{"compound": "ScHfCoNi", "space_group": "F-43m, cubic", "system": "under +3.38% shear between [001] and [110]", "method": "PBEsol", "density of electronic states g(E) within roughly 0.2 eV on either side of the Fermi level [states/eV per atom]": 0.847, "avg. Fermi velocity v_F [10⁵ m/s]": 4.102, "ΔE vs. the undeformed cell [meV per atom]": 2.957, "shear component of the stress tensor [GPa]": 1.881}
{"compound": "C4H5N3O5", "space_group": "P-1", "system": "-1.2% biaxial strain in the (001) plane", "method": "rVV10", "remark": "doubtful", "hole effective mass (harmonic mean over directions) [m_e]": 3.584}
{"compound": "ScCu2Co", "space_group": "P4/mmm, tetragonal", "method": "LDA", "E_form [eV/atom]": -0.19}
{"compound": "Au3Cu", "space_group": "Pmmn, orthorhombic", "method": "r2SCAN", "V/N [A^3/atom]": 16.2, "experiment": "Au3Cu (Pm-3m): volume 15.58 Å³/atom (diffraction)"}
{"compound": "InGaSSe", "space_group": "R3m, rhombohedral", "system": "+1.6% (0001) biaxial strain", "method": "r2SCAN+D3(BJ)", "V/N [A^3/atom]": 25.9}
{"compound": "Hf3Ta3In2", "space_group": "I4mm", "method": "AM05", "remark": "doubtful: it includes the strain energy of another functional's geometry", "E_form [eV/atom]": -0.09}
{"compound": "LaPtSnSi", "space_group": "Cmcm, orthorhombic", "method": "PET-OMat-S (machine-learned potential)", "remark": "without LO-TO splitting", "top zone-centre optical mode [cm^-1]": 320}
{"compound": "ZnAl2O4 spinel", "method": "r2SCAN", "remark": "doubtful", "hole effective mass (harmonic mean over directions) [m_e]": 0.937}
{"compound": "Sr2TiSnO6", "space_group": "Pmm2, orthorhombic", "method": "r2SCAN", "V/N [A^3/atom]": 12.7}
{"compound": "V2AgO6", "space_group": "P-1, triclinic", "method": "PET-OMat-S (machine-learned potential)", "bulk modulus B_0 [GPa]": 41}
{"compound": "CuPt-ordered Ga2PAs", "space_group": "R3m, rhombohedral", "method": "PBEsol", "V/N [A^3/atom]": 21.3}
{"compound": "Ag8Co", "space_group": "I4/mmm, tetragonal", "method": "SevenNet-l3i5 (machine-learned potential)", "remark": "not the ground state", "E_form [eV/atom]": 0.15}
{"compound": "Pt2PdFe3", "space_group": "P3m1, trigonal", "method": "PBEsol", "E_form [eV/atom]": -0.01}
{"compound": "SnPt4S3Se7", "space_group": "P3m1, trigonal", "system": "-0.75% (0001) biaxial strain", "method": "HSE06+D3", "theoretical electronic band gap [eV]": 0.75}
{"compound": "ScNbRuIn", "space_group": "P4mm, tetragonal", "method": "PET-MAD-S 1.6 (machine-learned potential)", "G_VRH [GPa]": 52.31, "Young's modulus (Voigt–Reuss–Hill average) [GPa]": 134.0, "elastic stiffness coefficient c11 [GPa]": 219.1, "elastic stiffness coefficient c12 [GPa]": 60.97, "elastic stiffness coefficient c13 [GPa]": 61.43, "elastic stiffness coefficient c33 [GPa]": 133.7}
{"compound": "LiCa2RuO6", "space_group": "I4/m, tetragonal", "system": "uniaxial strain ∥ [110]: +1.6%, transverse dimensions constant", "method": "HSE06", "magnetic moment per atom [μB per atom]": 0.10}
{"compound": "C24H16S2", "space_group": "P21", "system": "at 1 GPa", "method": "rVV10", "theoretical electronic band gap [eV]": 1.64}
{"compound": "Xe", "space_group": "P63/mmc, hexagonal", "method": "rVV10", "hole effective mass (harmonic mean over directions) [m_e]": 1.256, "G_VRH [GPa]": 3.09, "Young's modulus (Voigt–Reuss–Hill average) [GPa]": 7.92, "elastic stiffness coefficient c11 [GPa]": 10.31, "elastic stiffness coefficient c12 [GPa]": 4.55}
{"compound": "C4H11NO2S", "space_group": "Pmn21, orthorhombic", "method": "r2SCAN+D3(BJ)", "hole effective mass (harmonic mean over directions) [m_e]": 1.476}
{"compound": "ScPd2Ga4", "space_group": "R-3m, rhombohedral", "system": "+1% [11-20] uniaxial strain", "method": "r2SCAN", "c lattice constant [Å]": 21.37, "crystal density [g/cm3]": 7.621, "average distance from each atom to its closest neighbor [Å]": 2.585, "d_min(Ga–first shell) [Å]": 2.546, "longest center-to-vertex distance in the Ga coordination polyhedron [Å]": 2.995, "mean lateral strain ε_lat [%]": -0.345}
{"compound": "Sc7BiO4Se8", "space_group": "I4mm", "system": "on the lattice of Sc7BiO4S8", "method": "r2SCAN", "remark": "doubtful: the average over energy may be far from the value at the Fermi level itself, and can even change the other way", "density of electronic states g(E) within roughly 0.4 eV on either side of the Fermi level [states/eV per atom]": 0.175}
{"compound": "SrSnS3", "space_group": "Pm-3m, cubic", "method": "PBEsol", "density of electronic states g(E) within roughly 0.2 eV on either side of the Fermi level [states/eV per atom]": 0.426, "G_VRH [GPa]": 28.37, "Young's modulus (Voigt–Reuss–Hill average) [GPa]": 73.85, "elastic stiffness coefficient c11 [GPa]": 128.0, "elastic stiffness coefficient c12 [GPa]": 28.93, "elastic stiffness coefficient c44 [GPa]": 19.19}
{"compound": "In3Al2B2N7", "space_group": "I4mm, tetragonal", "system": "at 9 GPa", "method": "AM05", "density of electronic states g(E) within roughly 0.4 eV on either side of the Fermi level [states/eV per atom]": 0.096}
{"compound": "MnNiSi", "space_group": "P63/mmc, hexagonal", "system": "at 6 GPa", "method": "SOGGA11", "V/N [A^3/atom]": 11.8}